Computed values

## wurtzite InAs (P6₃mc)
GFN1-xTB (tight binding) results
mean atomic volume: 28.1 Å³/atom
measured: InAs (F-43m): volume = 27.79 Å³/atom (diffraction)